DFT results

Mo2O3 (R-3c), (0001) surface by r2SCAN+U → IP 4.66 eV
Ba3Ti3O8 (C2/m), (001) surface by RPBE (remark: on (001), next to Ba, O and Ti) → RPBE activation energy for H₂ dissociation from the gas phase 0.67 eV, H₂ dissociation TS energy (RPBE) 0.67 eV, E_ads(dissociated H₂, adjacent fragments, RPBE) 0.22 eV
Ba1 Cu2 Ge1 S4 (P3₁21, trigonal) by HSE06 → calculated electronic band gap 2.47 eV [expt.: band gap 2.47 eV (powder)]
Co4 Ge7 Hf4 (I4/mmm, tetragonal) by r²SCAN → bulk modulus K 174 GPa
Ni8GaAs2 (Immm) by r2SCAN+rVV10 → ΔE_f -0.23 eV per atom
MnAlCl6 (C2) by r2SCAN+rVV10 → energy per unit area required to peel a layer from the bulk 12.2 meV Å⁻²
Mn1 Th6 Tl2 (P6̄2m, hexagonal) by revTPSS → V/N 27.8 A^3/atom
Cu1 Mg1 Sn1 (F4̄3m, cubic) by r²SCAN → modulus of rigidity 41 GPa, Young modulus 104 GPa
ScNiB4 (Pbam) by RPBE (remark: −0.67 eV on another face) → H adsorption energy (RPBE) -0.88 eV
AgSbTe (C2/m) by r²SCAN → net magnetic moment μ 0.00 μ_B/atom
Ge3 La3 Ru1(021) surface (Cmcm, orthorhombic) by r²SCAN → E_ad (intact CH₄, r2SCAN) -0.16 eV
Mo1 Pd1 Zr2 (P4/mmm, tetragonal) by r2SCAN+rVV10 → bulk modulus K 155 GPa
Al1 Hf2 Tc1(001) surface (P4/mmm, tetragonal) by r²SCAN (remark: on the Hf side of (001), next to Hf) → DFT-r2SCAN reaction barrier for CH₄ dissociation starting from the free molecule and clean surface 0.869 eV, CH₄ dissociation TS energy (r2SCAN) 0.87 eV
In1 Nb1 O4 (C2/m, monoclinic), neutral V_Nb center by r²SCAN → change in net spin moment caused by a single vacancy 1 μ_B
FePdF6 (R-3) by r2SCAN+U (remark: the magnetic order is undecided) → net magnetic moment μ 0.50 μ_B/atom
Rb5DyO4 (Pmmn) by r²SCAN → elongation of the Wulff shape 1, flatness of the crystal's equilibrium form 1.47, fraction of the Wulff shape covered by the predominant {hkl} family 43 %, Wulff-shape surface energy Σγ_hkl A_hkl/ΣA_hkl 0.31 J m⁻², energy of formation of a 5 nm nanocrystal -1.757 eV per atom, sphericity of the Wulff shape 0.883